Computed values

Crystal & Symmetry & Theory & Volume [Å³/atom] & observed \\
\hline
Zn4S3O & P-43m & SevenNet-0 (machine-learned potential) & 18.0 & - \\
orthorhombic platinum silicide & - & PET-OMAD-S (machine-learned potential) & 14.9 & volume 14.95 Å³/atom (diffraction) \\
monoclinic WIrO₄ & P2₁/c, monoclinic & PBEsol & 11.1 & - \\
hexagonal MoCoB & P6̄2m, hexagonal & PBEsol & 10.0 & MoCoB (Pnma): volume 10.39 Å³/atom (diffraction) \\
monoclinic ordered Sb₂S₀.₅Se₁.₅Te & Cm, monoclinic & SevenNet-0+D3(BJ) (machine-learned potential) & 27.8 & - \\
BaSn5 & P6/mmm & SevenNet-0 (machine-learned potential) & 31.1 & - \\
orthorhombic AuCuSn₂ & Pnnm, orthorhombic & PET-OMat-S (machine-learned potential) & 21.8 & - \\
monoclinic AgS & C2/c, monoclinic & PET-MAD-S 1.6 (machine-learned potential) & 20.5 & - \\
ScMnAu4 & C2/m & MACE-MPA-0 (machine-learned potential) & 18.1 & - \\
trigonal ordered GaP₀.₅As₀.₅ & P3m1, trigonal & r2SCAN & 21.5 & - \\
Bi7As & R3m & PBEsol & 33.3 & - \\
monoclinic ordered Sn₀.₂₅Ge₀.₂₅Si₀.₅O₂ & Pm, monoclinic & r2SCAN & 9.2 & - \\
cubic KIn₃ & Fm3̄m, cubic & TPSS & 28.6 & - \\
SiSn & Pmma & PET-OMat-S (machine-learned potential) & 27.7 & - \\
monoclinic VSnS₄ & C2/m, monoclinic & r2SCAN+D3(BJ) & 20.5 & - \\
monoclinic HfI₄ (hafnium tetraiodide) & P2/c, monoclinic & PBE+D3(BJ) & 39.6 & HfI4 (C2/c): volume 40.23 Å³/atom (diffraction) \\
α-PbO2-type SnO2 & Pbcn & PBE & 12.4 & SnO2 (P42/mnm): volume 11.97 Å³/atom (diffraction) \\
monoclinic ordered Sn₀.₅Si₂.₅C & Cm, monoclinic & PET-OMAD-S (machine-learned potential) & 16.2 & - \\
monoclinic Ga₃AlAs₃N & Pm, monoclinic & PBEsol & 19.4 & - \\
tetragonal Co₂PdNi₂ & I4mm, tetragonal & LDA & 11.0 & - \\
3R-molybdenum ditelluride & - & LDA & 23.9 & MoTe2 (P63/mmc): volume 24.96 Å³/atom (diffraction) \\
monoclinic InGa₅P₃As₃ & Cm, monoclinic & SCAN & 22.3 & - \\
monoclinic Ca₂TiMn₂O₈ & C2/m, monoclinic & PBEsol & 11.6 & - \\
orthorhombic zirconium ruthenium phosphide & - & PBEsol & 15.0 & - \\
cubic ordered Mg₀.₇₅Cd₀.₂₅S & Pm3̄m, cubic & PET-OMat-S (machine-learned potential) & 18.7 & - \\
ZnAl2P2I2 & Fmm2 & PET-MAD-S 1.6+D3(BJ) (machine-learned potential) & 26.9 & - \\
Cs4F2ICl & P4/m & SevenNet-l3i5 (machine-learned potential) & 38.7 & - \\
MnBi2Se2Te2 & R-3m & PBE+D3(BJ) & 27.9 & - \\
Li2SeS & P63mc & PBEsol & 17.3 & - \\
rhombohedral ordered Cd₀.₅Hg₀.₅S₀.₅Se₀.₅ & R3m, rhombohedral & r2SCAN & 27.5 & - \\
orthorhombic Ta₂NiS₅ (tantalum nickel sulfide) & Cmcm, orthorhombic & PBE+D3(BJ) & 18.9 & - \\
orthorhombic KLaC₂O₆ & Pmn2₁, orthorhombic & SevenNet-0 (machine-learned potential) & 14.3 & - \\